## MnCoAlSi (manganese cobalt aluminum silicide) in F-43m
optB88-vdW results
lowest optical phonon at the zone centre (negative if imaginary): 234.4 cm⁻¹

## intermetallic Li₃Cd in Fm-3m
SCAN results
volume: 18.0 Å³/atom

## EuGaO₃ (europium gallium oxide) in C2/m
SevenNet-l3i5 (machine-learned potential) results
formation energy: -2.27 eV/atom

## Rb₂CuSbBr₆ in P-3m1, lattice fixed to that of Rb₂CuSbCl₆
GGA-PBEsol results
mean distance to the nearest neighbour: 2.829 Å
mean distance from the Br site to its 2 nearest neighbours: 2.682 Å

## Na₂Y₂V₃O₁₀ (sodium yttrium vanadium oxide) in I4/mmm
r2SCAN meta-GGA results
largest spin moment on one atom: 1.000 μB

## YScB₂O₆ in R-3, (0001)-plane biaxial strain: +2%
GGA-PBE results
computed smallest direct gap: 4.390 eV

## Ga₃P₂Sb in P3m1
MACE-MPA-0 (machine-learned potential) results
volume: 23.6 Å³/atom

## Ba3SrO4 in Pm-3m
PET-OMat-S (machine-learned potential) results
volume: 21.1 Å³/atom

## PbSrZr₂O₆ (lead strontium zirconium oxide) in I-42m
GGA-PBE results
remark: doubtful
hole mass (harmonic mean over directions): 1.907 m_e

## PbCdTe₂O₆ in Pm
PBE0@PBE results
computed band gap: 3.29 eV

## SnHfO₄ (tin hafnium oxide) in Pnc2
GGA-PBEsol results
remark: without LO-TO splitting
highest zone-center phonon: 753 cm-1

## Cd₃SeTe₂ in Cm, -1% uniaxial strain parallel to [001]
GGA-PBEsol results
remark: doubtful: the differences between the cells may be largely numerical noise or rounding
electron effective mass: 0.05 m_e

## PbSi₂CGe₂ in P3m1
PW91 results
density of states within about 0.2 eV of the Fermi level: 0.306 states/eV per atom

## Ta4BC in I422
GGA-PBE results
density of states within about 0.2 eV of the Fermi level: 0.499 states/eV per atom

## NaInS₂ (sodium indium sulfide) in R-3m
GGA-PBEsol results
density: 4.056 g/cm³
mean distance to the nearest neighbour: 2.691 Å
lattice constant a: 3.796 Å
lattice constant c: 19.87 Å
mean distance from the In site to its 6 nearest neighbours: 2.631 Å
measured: a = 3.803, c = 19.89 Å (powder, X-ray diffraction)

## LuYTi₂O₆ (lutetium yttrium titanium oxide) in P4/mmm, lattice fixed to that of LuYAl₂O₆
PW91 results
density of states within about 0.2 eV of the Fermi level: 0.318 states/eV per atom

## Na₂Nb₃S₆ (sodium niobium sulfide) in R32, -1% uniaxial strain parallel to [0001]
GGA-PBEsol results
remark: doubtful
density of states within about 0.4 eV of the Fermi level: 0.291 states/eV per atom

## intermetallic Mo₃Cr₃Sn₂ in R32
GGA-PBEsol results
density: 9.554 g/cm³
mean distance to the nearest neighbour: 2.514 Å
lattice constant a: 6.971 Å
lattice constant c: 8.442 Å
mean distance from the Sn site to its 12 nearest neighbours: 2.749 Å

## YAg2 in I4/mmm
GGA-PBE results
resistivity times mean free path, ρλ (in the basal plane): 15.82 10⁻¹⁶ Ω m²
resistivity times mean free path, ρλ (along c): 17.64 10⁻¹⁶ Ω m²

## MgZn3O4 in Pm, +1.5% biaxial strain in the (010) plane
GGA-PBEsol results
computed band gap: 0.98 eV
measured: MgZn3O4 (alloy, P63mc): band gap 3.83 eV (film, optical absorption)

## ordered InGa₀.₅Al₀.₅O₃ in P-6m2
GGA-PBEsol results
volume: 11.3 Å³/atom

## W3Pt in Pm-3m, on the lattice of Ni3Pt
GGA-PBE results
density of states within about 0.2 eV of the Fermi level: 0.592 states/eV per atom
mean Fermi velocity: 8.214 10⁵ m/s
shear modulus (Hill average): 291.1 GPa
Young's modulus (Hill average): 782.0 GPa
elastic constant C11: 1030 GPa
elastic constant C12: 733.7 GPa

## intermetallic MnCoPd₂ in Pmmm, +1% uniaxial strain parallel to [001]
AM05 results
magnetic moment: 1.55 μB/atom

## NbSi₃C₂Ge₂ in P3m1
MACE-MPA-0 (machine-learned potential) results
lowest optical phonon at the zone centre (negative if imaginary): 42.04 cm⁻¹